compound; space group; system; theory; remark; ionization potential (IP) [eV]; expt.
MgCdZnTe3; P3m1; (11-20)-oriented surface, thickness t = 9.1 Å; PBE+D3; -; 5.46; -
ordered GaTe0.5Se0.5; P-3m1; free-standing 2D crystal, 1-layer-thick film; PBE+D4; doubtful; 5.04; -
GeSiO4; P21; (001) surface, 21.1 Å film; HSE06@PBE; -; 9.51; -
GaAlN2; Pmn21; (100) surface, 9.4 Å film; HSE06@PBE; -; 6.78; -
AuInTe2; P3m1; (11-20)-oriented surface, thickness t = 9.3 Å; DFT (PBE); -; 5.06; -
zincblende InN; -; (110)-oriented surface, thickness t = 8.9 Å; DFT (LDA); -; 5.55; -
AlN; -; free-standing 2D crystal; TPSS; -; 5.33; -
ScIn2N3; Cmc2_1; (100)-oriented surface, thickness t = 16.0 Å; hybrid DFT (HSE06); -; 6.11; -
W2MoS6; Cm; free-standing 2D crystal, 3L; WC; doubtful; 5.16; -
BiSbSe3; -; neutral Se vacancy (next to 2 Bi and 1 Sb) in a sheet, 20-atom cell; DFT (PBE); -; 5.07; -
cuprite Cu2O; -; (111)-oriented surface, thickness t = 12.5 Å; HSE03; -; 5.55; ionisation energy = 5.78 eV ((111) face, 90 K, 6 eV laser photoemission)
SnS2; -; neutral S-on-Sn antisite in a sheet, 36-atom cell; DFT (PBEsol); -; 6.69; -
orthorhombic AgAlO2; -; (010)-oriented surface, thickness t = 6.9 Å; LAK; -; 6.08; -
In2CTe; R3m; (11-20)-oriented surface, thickness t = 7.9 Å; DFT (PBEsol); -; 4.88; -
MgBe2As2; P-3m1; (11-20)-oriented surface, thickness t = 15.1 Å; LAK; -; 4.57; -
CdBeSeTe; P3m1; (11-20) surface, 12.5 Å film; PBE+D3(BJ); -; 5.50; -
rocksalt NaF; -; (001)-oriented surface, thickness t = 9.0 Å; HSE06@PBE; -; 8.65; -
Sr4BiSb; I4mm; (100)-oriented surface, thickness t = 5.0 Å; DFT (PBEsol); -; 2.36; -
ordered Cd0.5Hg0.5S0.5Se0.5; R3m; (11-20)-oriented surface, thickness t = 6.4 Å; DFT (PBEsol); -; 5.57; -
ordered Mg0.5Hg0.5Se; R3m; (11-20)-oriented surface, thickness t = 8.6 Å; r2SCAN+D3(BJ); -; 6.08; -
MgS; P6_3mc; (10-10)-oriented surface, thickness t = 7.0 Å; DFT (r2SCAN); -; 6.93; -
KZnBi; P4/nmm; (100)-oriented surface, thickness t = 4.7 Å; HSE06+D3(BJ); -; 3.01; -
ScSnSe2I; I-4m2; (100)-oriented surface, thickness t = 9.0 Å; hybrid DFT (HSE06); -; 6.16; -
ordered Cd0.75Zn0.25Se; Cm; (010)-oriented surface, thickness t = 8.4 Å; rSCAN; -; 6.16; -
TiVO4; Pmn21; (100) surface, 7.4 Å film; PBE+U; doubtful: the result may owe much to the strain of another method's geometry; 4.90; -
HfZrSe4; I-4m2; (100) surface, 5.3 Å film; LAK; -; 6.11; -
beta-Si3N4; P6_3/m; (0001)-oriented surface, thickness t = 7.3 Å; PW91; -; 5.85; -
LiScTe4; P2_1/c; (001)-oriented surface, thickness t = 7.0 Å; DFT (PBEsol); -; 4.86; -
rhombohedral BiAlO3; -; (11-20)-oriented surface, thickness t = 10.7 Å; DFT (PBEsol); -; 5.97; -
Y2HfSiO7; Cm; (010)-oriented surface, thickness t = 9.2 Å; DFT (PBEsol); -; 5.73; -
SrCd2As2; P-3m1; (0001) surface, 7.3 Å film; DFT (PBEsol); -; 4.25; -
NaYS2; R-3m; (11-20)-oriented surface, thickness t = 4.0 Å; HSE06@PBE; -; 6.29; -